Crystal & Space group & Case & Method & Remark & Result & lab value \\
\hline
In4AlN2Sb3 & R3m & - & HSE12s & doubtful & near-Fermi-level density of states (DOS, window half-width ≈ 0.2 eV) 0.148 states/eV per atom & - \\
Sn$_{4}$PbGeSi$_{2}$ & Cm, monoclinic & - & DFT (r2SCAN) & - & d$_{min}$(Si–first shell) 2.420 Å; longest center-to-vertex distance in the Si coordination polyhedron 2.687 Å & - \\
Mg$_{4}$Ag$_{3}$PtSb$_{4}$ & P-43m, cubic & - & DFT (PBEsol) & - & bulk elastic modulus 74 GPa & - \\
MgHg$_{2}$S$_{3}$ & Immm, orthorhombic & at the lattice parameters of MgCd$_{2}$S$_{3}$ & hybrid DFT (HSE06) & - & calculated bandgap 0.0 eV & - \\
LaYBiSe & Cm, monoclinic & - & SOGGA & - & volume 28 A^3/atom & - \\
BaB$_{2}$HfO$_{6}$ & R-3, rhombohedral & uniaxial [11-20] strain of +2%, laterally clamped & MACE-MPA-0+D3(BJ) (machine-learned potential) & - & strain energy E$_{s}$ 3.598 meV atom⁻¹; axial stress under uniaxial loading (tensile positive) 4.325 GPa & - \\
Ta$_{2}$WAl$_{3}$ & R-3m, rhombohedral & at the lattice parameters of Hf$_{2}$WAl$_{3}$ & hybrid DFT (HSE06) & - & near-Fermi-level density of states (DOS, window half-width ≈ 0.2 eV) 0.514 states/eV per atom & - \\
CaCu$_{2}$In & Fm-3m, cubic & - & DFT (PBEsol) & without LO-TO splitting & highest Γ-point phonon frequency 233 1/cm & - \\
Zr$_{3}$TiS$_{8}$ & R-3m, rhombohedral & pressurized to 4 GPa & r2SCAN+D3(BJ) & - & volume 21 A^3/atom & - \\
Rb2AuCuSe2 & C2/m & - & SevenNet-0 (machine-learned potential) & - & Voigt–Reuss–Hill shear modulus 6.98 GPa; aggregate Young's modulus Y (VRH) 18.26 GPa; Poisson's ratio ν$_{H}$ in the Hill approximation 0.307; polycrystalline P-wave velocity 2.317 km s⁻¹; transverse wave speed c$_{T}$ in a polycrystalline solid 1.222 km s⁻¹; Θ$_{D}$ (elastic) 124.5 K & - \\
Er$_{2}$BiN$_{2}$ & I4/mmm, tetragonal & at the lattice parameters of Er$_{2}$BiO$_{2}$ & DFT (r2SCAN) & - & near-Fermi-level density of states (DOS, window half-width ≈ 0.2 eV) 0.770 states/eV per atom; near-E$_{F}$ spin polarization -19.56 %; max. atomic spin moment m$_{s}$ 2.989 Bohr magnetons & - \\
SrZnO$_{2}$ & Cmcm, orthorhombic & - & BEEF-vdW & - & volume 15 A^3/atom & SrZnO2 (Pnma): volume 13.90 Å³/atom (diffraction) \\